According to r2SCAN, the neutral Cu vacancy (V_Cu) (site 2 of 3) in Pd3Cu5 [Cmmm] (cell size N_atoms = 32) has an avg. 1NN radial relaxation around the defect (+ outward, − inward) of -0.021 Å and a displacement d_max of the most displaced host atom of 0.106 Å.
According to r2SCAN, the (100) surface of MgLaPt [P4/nmm] (d_slab = 8.4 Å) has a mean density of states in a window of roughly ±0.2 eV centred on EF of 0.694 states/eV per atom.
According to r²SCAN+rVV10, VPt3 [P21/m] has an average volume per atom of 14.5 Å³/atom. As measured, VPt3 (Pm-3m) has a volume of 14.49 Å³/atom (diffraction).
According to HSE06, CaPdSeO6 [P312] has an average volume per atom of 12.0 Å³/atom.
According to r2SCAN, the (10-10) surface of Mg2Au4CuSn [R-3m] (6.6 Å film) has a surface formation energy of 0.88 J/m2.
According to r2SCAN, the (010) surface of Cd2HgSeTe2 [Cm] (d_slab = 6.8 Å) has a surface formation energy of 0.27 J/m2.
According to r2SCAN, the (0001) surface of Ru4Co [R-3m] (10.6 Å film) (remark: doubtful) has a surface formation energy of 2.51 J/m2.
At the HSE06 level, the neutral Sn vacancy (V_Sn) (6-fold site) in SrSn2Te3 [Pmc21] (cell size N_atoms = 24) shows a calculated widest band gap in the vicinity of the Fermi level of 1.127 eV and a calculated gap between the highest occupied and lowest unoccupied levels of 0.000 eV.